Ga3ScO6 [R-3] | WC (remark: doubtful: it includes the strain energy of another functional's geometry) | energy of formation -2.21 eV per atom
ordered Mg<sub>0.4</sub>Cd<sub>0.6</sub>S<sub>0.6</sub>Se<sub>0.4</sub> [R3m] | LDA | energy of formation -0.94 eV per atom
NbMnRuIr [F-43m], (111) in-plane biaxial strain of +0.5% | PBEsol | net moment 1.18 μB per atom
ordered Hg<sub>0.75</sub>Zn<sub>0.25</sub>S<sub>0.5</sub>Se<sub>0.5</sub> [Cmm2] | HSE06 | energy of formation -0.41 eV per atom
LaNi<sub>4</sub>Zn<sub>2</sub> [I4/mmm] | r²SCAN | resistivity from phonons at 300 K (in the basal plane) 23.34 μΩ cm | resistivity from phonons at 300 K (along c) 53.50 μΩ cm | electron-phonon coupling constant λ 0.348 | electrons' mean free path at 300 K 5.013 nm
BaAu<sub>2</sub>SnTe<sub>4</sub> [I222] | GAM (remark: doubtful: it relaxed to a cell whose proportions differ from the given one's by over 8%) | transverse speed of sound in a polycrystal 0.967 km/s | elastic Debye temperature 94.31 K
Li2O [Fm-3m], +2.4% biaxial strain in the (110) plane | r²SCAN | lowest optical phonon at the zone centre (negative if imaginary) 397.4 cm⁻¹ | mean electronic relative permittivity 2.744 | long-wavelength refractive index (mean over directions) 1.657 [experiment: unstrained Li2O (Fm-3m): electronic permittivity = 2.68 (infrared reflectivity), refractive index = 1.644 (at 589.3 nm, 293 K)]
Zn2Mg2SeTe3 [R3m] | GW (G0W0 from r2SCAN) | calculated smallest direct gap 2.798 eV
ordered Ta<sub>0.75</sub>Nb<sub>0.25</sub>AsS [Pm] | MACE-MPA-0 (machine-learned potential) | bulk modulus 118 GPa
Nb<sub>2</sub>PdSi<sub>2</sub> [Immm], uniaxial strain ∥ [100]: +1.5%, transverse dimensions constant | r2SCAN-L | density of states within about 0.2 eV of the Fermi level 0.339 states/eV per atom | energy relative to the unstrained cell 3.104 meV/atom | uniaxial stress, positive in tension 4.440 GPa
B<sub>2</sub>PSb [R3m], (0001) in-plane biaxial strain of +1.5% | PET-OMat-S (machine-learned potential) | energy relative to the unstrained cell 5.871 meV/atom | mean in-plane stress, positive in tension 4.088 GPa
CuAgAl<sub>2</sub>O<sub>4</sub> [P-6m2], 1/1 superlattice | PBEsol | mean electronic relative permittivity 5.835 | mean lattice thermal conductivity at 300 K 39.59 W/(m K) | lattice thermal conductivity across the c axis at 300 K 43.59 W/(m K) | lattice thermal conductivity along the c axis at 300 K 31.59 W/(m K) | mean lattice thermal conductivity at 300 K with a single isotope of each element 40.02 W/(m K) | long-wavelength refractive index (mean over directions) 2.416
SnS2 [Fd-3m], -3.6% uniaxial strain along [001], other dimensions held | r²SCAN | energy relative to the unstrained cell 7.266 meV/atom | uniaxial stress, positive in tension -2.793 GPa
TiIrRhGa [F-43m] | PBEsol (remark: without LO-TO splitting) | top optical phonon 232 cm⁻¹
marcasite FeTe<sub>2</sub>, pressure: 1.5 GPa | PBEsol+DMFT | largest lasting moment of a d shell in the paramagnet 0.069 μB | largest instantaneous moment of a d shell 1.559 μB
TiIrPt [P6<sub>3</sub>/mmc] | PET-OMAD-S (machine-learned potential) | shear modulus (Hill average) 96.20 GPa | Young's modulus (Hill average) 256.1 GPa | elastic constant C11 409.6 GPa | elastic constant C12 242.6 GPa | elastic constant C13 123.4 GPa | elastic constant C33 478.1 GPa